DFT results

Au2 Ga1 Sb1 in Pmn21, cell parameters taken from Pt2GaSb by MS2 → D(E) averaged from about 0.2 eV below to about 0.2 eV above EF 0.373 states/eV per atom
Al2 C1 Ge1 Zn1 in P3m1, pressurized to 16 GPa by GGA-PBE → D(E) averaged from about 0.2 eV below to about 0.2 eV above EF 0.319 states/eV per atom
P1 Sb1 Sc1 Ta1 in P-6m2, P-6m2 configuration, 30% heteroatomic pairs by RPBE → D(E) averaged from about 0.4 eV below to about 0.4 eV above EF 0.397 states/eV per atom
Bi2 In1 Sb1 Te6, ultrathin sheet by HSE06@PBE → calculated energy gap 0.9 eV
Cd1 Mg1 S2 in R-3m, [11-20] axis strained uniaxially by -0.8% by GGA-PBE (remark: without LO-TO splitting) → highest-frequency Γ mode without LO–TO splitting 274 cm⁻¹
S1 Se1 W1, ultrathin sheet, in-plane strain: -0.75%, biaxial by GGA-PBE (remark: without LO-TO splitting) → highest-frequency Γ mode without LO–TO splitting 406 cm⁻¹
Al9 Co2 Eu1 in P6/mmm, pressurized to 10 GPa by PET-OMat-S (machine-learned potential) → volume per atom 16 Å³ per atom [experimental value: Al9 Co2 Eu1 (P6/mmm) at ambient pressure: volume = 17.40 Å³/atom (293 K, diffraction)]
Ag2 Au3 In2 Sn2 in Imm2, -1.5% (100) biaxial strain by GGA-PBE → lattice constant a 4.684 Å, lattice constant b 4.615 Å, unit-cell parameter c 19.55 Å, ρ_calc 10.01 g/cm³, ⟨dNN⟩ 2.810 Å, shortest Au–neighbor distance in the first coordination shell 2.796 Å
HfZrSe3O3 in Pm by PBE+D3(BJ) → ΔEf -1.6 eV atom⁻¹
As2 Ge2 Te5 in P-3m1, -1.2% (0001) biaxial strain by HSE03 → calculated lowest direct bandgap 0.552 eV
ZrSe2 in P42/nmc by PBE+D3(BJ) → volume per atom 23 Å³ per atom
wurtzite InAs in P63mc, -3% biaxial strain in the (0001) plane, other dimensions held by GFN1-xTB (tight binding) → lowest optical-branch frequency at the BZ center (negative for an imaginary mode) -25.54 cm⁻¹
barium sulphide in P63/mmc, [1-100] axis strained uniaxially by +2.4% by PET-OMat-S (machine-learned potential) → energy relative to the unstrained structure 3.149 meV/atom, uniaxial stress (+ tensile, − compressive) 1.248 GPa
C1 Ge1 Sn2 in P-4m2 by GGA-PBE → D(E) averaged from about 0.2 eV below to about 0.2 eV above EF 0.185 states/eV per atom, mean magnitude of the group velocity on the Fermi surface 3.835 10⁵ m/s
tantalum(IV) sulfide in P-3m1, cell parameters taken from HfS2 by PBE+D3(BJ) → bulk elastic modulus 21 GPa
Hg1 Mn1 S2 in P3m1 by MACE-MPA-0 (machine-learned potential) → Voigt–Reuss–Hill shear modulus 13.23 GPa, E_VRH 36.05 GPa, elastic tensor component C11 64.19 GPa, elastic tensor component C12 38.94 GPa, elastic tensor component C13 32.24 GPa, elastic tensor component C33 60.10 GPa
Sc2GaAlO6 in R3 by GGA-PBEsol → calculated energy gap 4.8 eV
orthorhombic palladium monogermanide by PET-OMAD-S (machine-learned potential) → volume per atom 16 Å³ per atom [experimental value: volume = 15.75 Å³/atom (diffraction)]
orthorhombic barium diiodide, (001) in-plane biaxial strain of +4.5%, no out-of-plane cell relaxation by GGA-PBE → lowest optical-branch frequency at the BZ center (negative for an imaginary mode) 10.30 cm⁻¹
F2 Na5 P1 in P4/mmm, pressurized to 6 GPa by PBE+D4 → calculated energy gap 0.0 eV
MgTi2O4 in Fd-3m, -0.8% biaxial strain in the (001) plane by PET-OMat-S (machine-learned potential) → energy relative to the unstrained structure 0.935 meV/atom, mean in-plane stress σ∥ (positive = tensile) -1.541 GPa
dilithium peroxide in P42/mmc by GGA-PBEsol → ρ_calc 1.829 g/cm³, ⟨dNN⟩ 1.905 Å, lattice constant a 3.283 Å, unit-cell parameter c 3.866 Å, mean Li-site bond distance (CN = 4) 1.905 Å [experimental value: LiO (P63/mmc): density = 2.26 g/cm³]
Cd1 Hg1 Se3 Zn1 in P3m1 by PBE+D3(BJ) → volume per atom 27 Å³ per atom
Cr2 Mn1 Sb3 in P-3m1 by SevenNet-0 (machine-learned potential) → ΔEf 0.0 eV atom⁻¹